Calculations on Hf2NbTe2 (space group I4/mmm) with the Boltzmann equation for a metal (r²SCAN, scaled by Ziman's formula, with PBEsol's spin-orbit correction) yield a phonon contribution to the resistivity at 77 K from Ziman's formula with the r2SCAN functional and any spin-orbit coupling (SOC) correction of 7.26 μΩ-cm.
Calculations on BeZnSn2As4 (space group I-4) with the Bethe-Salpeter equation for an X-ray absorption spectrum (on r²SCAN's bands) yield a X-ray absorption cross section at the first maximum of the beryllium K edge from the Bethe–Salpeter equation of 2.80 Mb.
Calculations on Tb3Co2Ge3 (space group Cmcm) with r2SCAN meta-GGA yield a V/N of 19.2 Å³/atom.
With r2SCAN meta-GGA, we obtain for Ca2YNbO6 (space group P21/c) a shear modulus of 81 GPa and a modulus of elasticity of 206 GPa.
Calculations on Gd2HfO5 (space group Cmcm) with r2SCAN meta-GGA yield a bulk elastic modulus of 148 GPa.
Calculations on MgAu2GeSe4 (space group I-4) with r²SCAN+rVV10 yield a V/N of 25.0 Å³/atom.
Calculations on the (10-14) facet of Sc2Zr3N4 (space group P-3m1) with r2SCAN meta-GGA yield a γ_surf of 1.63 J/m2.
With HSE06 hybrid DFT, we obtain for Cu2ZnSiSe2S2 (space group C2) an E_form of -0.62 eV per atom.
With r2SCAN meta-GGA, we obtain for NiPtSi2 (space group P21/m) a shear modulus of 86 GPa and a modulus of elasticity of 224 GPa.
Calculations on the (3 1 2) facet of Hf2Ge (space group I4/mcm) with r2SCAN meta-GGA yield a γ_surf of 2.14 J/m2.
With r2SCAN meta-GGA, we obtain for 6H-Ba3FeRu2O9 a bulk elastic modulus of 131 GPa.
Calculations on Nd2Fe15Co2 (space group R-3m) with r2SCAN meta-GGA (remark: 4f moments left out) yield a maximum local magnetic moment of 2.86 Bohr magnetons, a saturation magnetisation μ_0M_s of 1.84 T, a magnitude of the spin polarisation of the Fermi-level density of states of 53 % and an energy gain of the FM state over the most stable alternative spin configuration of 171 meV per magnetic atom.
With r2SCAN meta-GGA, we obtain for YNi3Si2 (space group Imma) a V/N of 13.8 Å³/atom.
With r2SCAN meta-GGA, we obtain for LiCu2Si (space group Fm-3m) a signed spin polarisation of the current (majority +, minority −) of 0.00 %, a smallest principal plasma frequency of 7.78 eV, a maximum directional plasma frequency ω_p,max of 7.78 eV, a resistivity × mean free path (ρλ) of 9.1 10⁻¹⁶ Ω m², a best-axis ρλ product of 9.1 10⁻¹⁶ Ω m² and a resistivity × electron MFP, worst axis of 9.1 10⁻¹⁶ Ω m².
With r²SCAN+rVV10, we obtain for Pb3WO6 (space group C2/c) a net spin moment of 0.00 μB/atom.
Calculations on ZnSO3 (space group Pnma) with r2SCAN meta-GGA yield an E_form of -1.36 eV per atom.
Calculations on CrAsS3 (space group P-1) with r²SCAN+rVV10 yield an E_form of -0.55 eV per atom.
With r2SCAN meta-GGA, we obtain for TlZr3N2 (space group P6_3/mmc) a bulk elastic modulus of 166 GPa.
With r²SCAN+rVV10, we obtain for Hg(CN)2 (space group I-42d) a net spin moment of 0.00 μB/atom.
With G₀W₀@PBEsol, we obtain for orthorhombic CaNbO3 (start: PBEsol) a quasiparticle residue Z_F at the Fermi surface in G₀W₀ starting from PBEsol of 0.605, a G0W0 band narrowing at the Fermi level (PBEsol starting point) of 8 % and a PBEsol+G0W0 occupied QP bandwidth of 0.93 eV.
Calculations on Ni3ZnC (space group Pm-3m) with GGA-PBEsol yield a calculated energy gap of 0.00 eV.
Calculations on the (10-17) facet of AlGeTe3 (space group R-3) with r²SCAN+D4 yield a γ_surf of 0.24 J/m2.
Calculations on LiNbO3-type FeInO3 with HSE06 hybrid DFT yield a calculated smallest direct gap of 3.77 eV and a calculated energy gap including spin-orbit interaction of 3.62 eV.
Calculations on RbZn4P3 (space group P4/mmm) with Boltzmann equation in r²SCAN+rVV10 yield an off-diagonal fraction κ_OD/κ_L at 300 K (BTE, r2SCAN) of 6.84 %, a ratio of maximum to minimum directional lattice thermal conductivity at 300 K from the Boltzmann transport equation with the r2SCAN functional of 2.77, a lowest directional κ_L at 300 K (r2SCAN, phonon BTE) of 1.11 W/m·K, a r2SCAN Boltzmann-equation mean phonon linewidth relative to frequency at 300 K of 4.42 % and a directionally averaged lattice thermal conductivity κ_L at 300 K from the r2SCAN phonon BTE of 2.43 W/m·K.
Experiment gives Zn2TiO4 (P4322) a volume of 10.81 Å³/atom (diffraction). Calculations on ordered inverse spinel Zn2TiO4 with HSE06 hybrid DFT yield a V/N of 10.8 Å³/atom.
Calculations on Ac2Hg5 (space group Ibam) with r2SCAN meta-GGA yield a ⟨ε_2^inter⟩ (λ = 800–2500 nm) of 49.6, an average 700–1350 nm optical absorption per particle volume for a small spherical nanoparticle in water of 4.4 μm² per μm³ and an average 400–700 nm optical absorption per particle volume for a small spherical nanoparticle in water of 20.6 μm² per μm³.
With r2SCAN meta-GGA, we obtain for CaAl9HfO15(BO3) (space group P6_3/m) a V/N of 9.3 Å³/atom.
Calculations on TlBiTe2 (space group R-3m) with r2SCAN meta-GGA yield a bulk elastic modulus of 32 GPa.
As measured, Tl2Te3 (C2/c) has a band gap of 0.7 eV. With r2SCAN meta-GGA, we obtain for Tl2Te3 (space group C2/c) a calculated smallest direct gap of 0.96 eV.
With r2SCAN meta-GGA, we obtain for Mg2BN2Br (space group C2/c) a r2SCAN-BTE phonon thermal conductivity at 300 K, maximised over all directions of 4.78 W/m·K.
With HSE06+D3, we obtain for ZnAlSbSe (space group R3m) (temperature: 300) a lattice thermal conductivity along the c axis at 300 K (BTE, HSE06) of 13.80 W/m·K.
With r2SCAN meta-GGA, we obtain for CeGeSi (space group I4_1md) (remark: the magnetic order is undecided) a maximum local magnetic moment of 0.92 Bohr magnetons, a saturation magnetisation μ_0M_s of 0.00 T and a magnitude of the spin polarisation of the Fermi-level density of states of 0.00 %.